{"compound": "PbSi2CGe2", "space_group": "P3m1", "system": "on the lattice of SnSi2CGe2", "method": "GGA-PBEsol", "remark": "doubtful", "DOS near EF (about ±0.2 eV) [states/eV per atom]": 0.282}
{"compound": "CdGeI6", "system": "2D sheet, ε_biax = +0.8% in plane", "method": "GGA-PBE", "energy relative to the unstrained structure [meV/atom]": 0.129, "average in-plane stress (tensile positive) [N/m]": 0.148}
{"compound": "RuNiCu2", "space_group": "P4/mmm, no. 123", "system": "external pressure of 6 GPa", "method": "revPBE", "DOS near EF (about ±0.2 eV) [states/eV per atom]": 1.262}
{"compound": "HfTi3N2", "space_group": "Amm2, no. 38", "method": "RPBE", "average volume per atom [Å³/atom]": 13.5}
{"compound": "AlBN2", "space_group": "P-6m2, no. 187", "method": "vdW-DF-cx", "average volume per atom [Å³/atom]": 10.7}
{"compound": "gahnite (zinc aluminate)", "system": "under biaxial strain of +2.4% in the (001) plane", "method": "rSCAN", "electron effective mass m* [m₀]": 0.36}
{"compound": "SnGe2Si3N8", "space_group": "Pm, no. 6", "system": "+3.6% biaxial (001) strain at constant perpendicular cell length", "method": "GGA-PBE", "remark": "doubtful", "hole effective mass (harmonic mean over directions) [m₀]": 1.224}
{"compound": "zinc-blende SiSn", "method": "GGA-PBE", "bulk modulus [GPa]": 55}
{"compound": "InAlP2", "space_group": "Ima2", "method": "r²SCAN+D3(BJ)", "computed energy band gap [eV]": 1.81, "lab value": "Al0.5In0.5P (alloy, F-43m): smallest direct gap 2.69 eV (film, 5 K)"}
{"compound": "C40 molybdenum disilicide", "method": "GGA-PBE", "C44 [GPa]": 141.2}
{"compound": "Hf3SnO8", "space_group": "Amm2, no. 38", "system": "under uniaxial strain of +0.75% in the [001] direction", "method": "PET-OMat-S (machine-learned potential)", "energy relative to the unstrained structure [meV/atom]": 0.442, "uniaxial stress σ (positive in tension) [GPa]": 1.605}
{"compound": "CoCuAl2", "space_group": "Cmme, no. 67", "system": "+3% biaxial (001) strain at constant perpendicular cell length", "method": "PET-OMAD-S (machine-learned potential)", "energy relative to the unstrained structure [meV/atom]": 24.13, "average of the two in-plane principal stresses (tension taken as positive) [GPa]": 9.898}
{"compound": "Mo2Ru2NiSi4", "space_group": "P3m1, no. 156", "method": "MACE-MPA-0 (machine-learned potential)", "remark": "doubtful: it relaxed to a cell whose proportions differ from the given one's by over 8%", "average volume per atom [Å³/atom]": 15.6}
{"compound": "Cu2NF", "space_group": "P-4m2, no. 115", "system": "external pressure of 10 GPa", "method": "PBE+D3(BJ)", "DOS near EF (about ±0.2 eV) [states/eV per atom]": 0.298, "average vF [10⁵ m/s]": 3.717}
{"compound": "Pb2HfTiO6", "space_group": "Pmm2, no. 25", "system": "under biaxial strain of -1.6% in the (001) plane", "method": "MS2", "remark": "doubtful", "hole effective mass (harmonic mean over directions) [m₀]": 0.527}
{"compound": "SnSi3", "space_group": "P-4m2, no. 115", "system": "under biaxial strain of -3% in the (001) plane", "method": "PET-OMat-S (machine-learned potential)", "energy relative to the unstrained structure [meV/atom]": 16.03, "average of the two in-plane principal stresses (tension taken as positive) [GPa]": -3.785}